Simulation summary

r²SCAN+U+rVV10 run on Ba2CuO2I (space group P21/m) finished: atomic volume = 27.8 Å3/atom; vs expt.: volume 28.10 Å³/atom (diffraction)
r²SCAN+rVV10 run on trigonal Gd2SnI2 (space group P-3m1) finished: atomic volume = 36.0 Å3/atom
HSE06 run on orthorhombic Zn3Sn2O7 (space group Cmc2_1) finished: atomic volume = 11.1 Å3/atom
r²SCAN+rVV10 run on Ba2MnS3 (space group Pnma) finished: atomic volume = 26.9 Å3/atom; vs expt.: volume 27.66 Å³/atom (293 K, diffraction)